Simulation summary

Mg₈Ni₃Mn₂O₁₃ (P1) / r2SCAN / total magnetic moment per atom 0.1 μB/atom
Cs₃SrBiZrTe₃ (P1̄) / r2SCAN / total magnetic moment per atom 0.0 μB/atom
InAsSe3 (P3m1) / r2SCAN+rVV10 / calculated density 5.80 g/cm3 / decomposition energy ΔEd (compound minus competing phases) 29 meV atom⁻¹ / cohesive energy Ec 3.14 eV/atom
Ag₂GaBSe₄ (I4̄) / r2SCAN with the gap of HSE06, with independent particles / imaginary part of the film's refractive index at 248 nm 1.39 / film refractive index at 248 nm 2.88
disodium disilicate (P2₁) / r2SCAN / calculated density 2.58 g/cm3 / decomposition energy ΔEd (compound minus competing phases) -10 meV atom⁻¹ / cohesive energy Ec 5.58 eV/atom [measured: Na2Si2O5 (natrosilite (β), P21/c): density 2.48 g/cm³ (measured specific gravity)]
WS2 (Pnnm) / r2SCAN+rVV10 / V/N 17 Å³ per atom [measured: WS2 (R3m): volume 17.74 Å³/atom (diffraction)]
copper iron diselenide (P4̄m2) / r2SCAN / largest local moment 3.43 μB / Js 0.00 T / magnetic energy difference ΔE = E_other − EFM (lowest-energy other order) -354 meV per magnetic atom
Sc4HfN5 (Immm) / the Boltzmann equation for a metal (r2SCAN, scaled by Ziman's formula, with PBEsol's spin-orbit correction) / Ziman resistivity ρe-ph at T = 77 K (r²SCAN plus SOC correction, if any) 0.50 μΩ·cm
Be₄BN₂ (P3̄m1) / r2SCAN / ΔHf -0.7 eV/atom
CuTaWSe₄ (Pmn2₁), temperature: 600, bands: hse06, carriers: holes, doping: 19 / AMSET without the carriers' screening of phonons (r2SCAN's bands fitted to HSE06's, with spin-orbit coupling) / AMSET thermopower at 600 K for 10¹⁹ cm⁻³ hole doping 370 μV/K / AMSET-calculated p-type power factor maximized over carrier concentration at 600 K 39.3 μW/(cm K²) / (S²σ)_max for hole doping along the highest-PF axis (AMSET, T = 600 K) 57.6 μW/(cm K²) / AMSET peak σS² along the most favorable axis divided by σS² along the least favorable axis at equal p-type doping and 600 K 4.3 / p-type zT_max at 600 K for an assumed κ_lat 1.18
P2S3 (P2/c), temperature: 300 / r2SCAN+rVV10 / highest directional κL at 300 K (r2SCAN+vdW) 8.1 W/(m·K) / isotope-pure κph at T = 300 K, averaged over directions (BTE, r2SCAN) 4.15 W/(m·K) / τ_4ph⁻¹/τ_tot⁻¹ for heat-carrying modes (r2SCAN-BTE, T = 300 K) 7.0 % / thermal-conductivity-weighted median phonon mean free path at 300 K from r2SCAN BTE calculations 14.5 nm / κL along a at 300 K (BTE, r2SCAN) 8.15 W/(m·K) / r2SCAN lattice thermal conductivity κL in the b direction at 300 K from the phonon Boltzmann equation 3.56 W/(m·K)
Ca₃Ta₄Nb₂O₁₂ (Pmm2) / HSE06 / theoretical direct gap Eg^dir 2.17 eV
Na₆AlAs₃ (P6₃/m) / r2SCAN / V/N 25 Å³ per atom
(100)-oriented NaGaTe₂ surface (I4/mcm) / r2SCAN+rVV10 / E_surf 0.3 J m⁻²
CuTeCl₅ (C2), temperature: 300 / Boltzmann equation in r2SCAN+U+rVV10 / Tr(κph)/3 at 300 K from the phonon Boltzmann equation at the r2SCAN+U level 0.73 W/(m·K) / minimum over directions of the lattice thermal conductivity κl at 300 K from Boltzmann transport using r2SCAN with a Hubbard U correction 0.52 W/(m·K) / lattice thermal conductivity anisotropy κ_max/κ_min at 300 K (r2SCAN+U, BTE) 1.80 / mean phonon Γ/ω at 300 K (r2SCAN+U BTE) 5.35 % / wave-like tunneling fraction of the lattice thermal conductivity at 300 K from the Boltzmann transport equation with r2SCAN+U 16.86 %
NiGe2O5 (R3), temperature: 300 / Boltzmann equation in the hybrid HSE06 (remark: without scattering by spins) / average κL at 300 K (HSE06, BTE) 7.81 W/(m·K) / lowest directional lattice thermal conductivity at 300 K from the Boltzmann transport equation with HSE06 5.02 W/(m·K) / ratio of κL along the most conductive direction to that along the least conductive at 300 K (Boltzmann transport, HSE06) 1.83
Ba₃Ta₂O₇ (I4/mmm) / r2SCAN / incompressibility 147 GPa
LiNi12O13 (R-3) / r2SCAN / G 96 GPa / Young's modulus (Y) 251 GPa
trirutile magnesium ditantalate / r2SCAN / theoretical band gap 3.4 eV [measured: optical gap 4.28 eV (at an unstated temperature, from the absorption edge in transmission, on a single crystal)]
germanium antimonide (C2/m), carriers: holes, per-atom: 0.1 / r2SCAN / r2SCAN Tc for p-type doping of 0.1 holes per atom 0.2 K / r2SCAN-based critical temperature for superconductivity in anisotropic theory under p-type doping of 0.1 holes per atom 0.4 K / EPC constant λ at a p-type doping level of 0.1 holes/atom (r2SCAN) 0.38 / r2SCAN logarithmically averaged phonon energy ħω_log at a doping of 0.1 holes per atom 8.7 meV
Ti2V3C5 (C2/m) / r2SCAN / V/N 9 Å³ per atom
(101)-oriented Sc₂MoB₅ surface (Cmcm) / r2SCAN / E_surf 2.7 J m⁻²
chalcopyrite BeCN₂ / HSE06 / ΔHf -0.4 eV/atom
LiAl3GeSb2 (Imm2) / HSEsol / theoretical direct gap Eg^dir 1.42 eV / calculated density 4.00 g/cm3 / decomposition energy ΔEd (compound minus competing phases) 38 meV atom⁻¹